Simulation summary

Cs2HgSn3Se8 (P212121) by GGA-PBE → average volume per atom 37.8 Å³ per atom [expt.: volume = 33.20 Å³/atom (293 K, diffraction)]
TbB4 (P4/mbm) by LDA → average volume per atom 9.8 Å³ per atom [expt.: volume = 10.25 Å³/atom (diffraction)]
NaAsSe2 (Pbca) by B3LYP → average volume per atom 29.5 Å³ per atom [expt.: volume = 26.13 Å³/atom (diffraction)]
perovskite potassium copper fluoride (I4/mcm, no. 140) by GGA-PBEsol → average volume per atom 13.1 Å³ per atom [expt.: volume = 13.49 Å³/atom (diffraction)]
NdAlGe (I4$_{1}$md, no. 109) by r²SCAN+D3 → average volume per atom 21.9 Å³ per atom
rock-salt BaO (Fm-3m) by GGA-PBEsol → average volume per atom 20.7 Å³ per atom
Ruddlesden-Popper Sr2TiO4 (I4/mmm) by HSE → average volume per atom 13.5 Å³ per atom [expt.: volume = 13.58 Å³/atom (diffraction)]
As1 Se2 Tl1 (P21/c, no. 14) by optB86b-vdW → average volume per atom 27.4 Å³ per atom [expt.: volume = 27.29 Å³/atom (293 K, diffraction)]